Simulation summary

Calculations on WVGeSi3 (Cm) with PBEsol yield a density of states within about 0.2 eV of the Fermi level of 0.335 states/eV per atom.

Calculations on VMoS3Se (P3m1) with rev-vdW-DF2 yield a density of states within about 0.2 eV of the Fermi level of 0.293 states/eV per atom, a spin polarisation near the Fermi level of -24.33 % and a largest spin moment on one atom of 0.699 μB.

Calculations on HfPtTe4 (P2/m) with LDA yield a density of states within about 0.2 eV of the Fermi level of 0.395 states/eV per atom.

Calculations on cobalt monohydride (CoH) (Fm-3m) with PBE yield a density of states within about 0.2 eV of the Fermi level of 0.634 states/eV per atom, a mean Fermi velocity of 3.468 10⁵ m/s, a spin polarisation near the Fermi level of -56.86 % and a largest spin moment on one atom of 1.218 μB. Experiment gives CoH (Fm-3m) an ordered moment of 1.3 μB (powder, for Co).

With BLYP, we obtain for shandite-type Co3In2S2 (strained +1.5% in shear between [0001] and [11-20]) a density of states within about 0.2 eV of the Fermi level of 0.888 states/eV per atom, an energy relative to the unstrained cell of 0.415 meV/atom and a shear stress of 0.520 GPa.

With PBE, we obtain for a sheet of tantalum diselenide (TaSe2) (using the TaS2 cell parameters) a density of states within about 0.2 eV of the Fermi level of 0.888 states/eV per atom.

With revPBE, we obtain for Ca2TiTaO6 (I4/m) a density of states within about 0.2 eV of the Fermi level of 0.250 states/eV per atom.

With LDA, we obtain for hcp aluminum (initially HCP) a density of states within about 0.2 eV of the Fermi level of 0.420 states/eV per atom, a mean Fermi velocity of 14.71 10⁵ m/s, a shear modulus (Hill average) of 21.66 GPa, a Young's modulus (Hill average) of 59.65 GPa, an elastic constant C11 of 122.2 GPa and an elastic constant C12 of 63.02 GPa. Experimentally, Al (Fm-3m) has a shear modulus of 27 GPa (99.5% pure). Experimentally, Al (fcc, Fm-3m) has a Young's modulus of 70 GPa.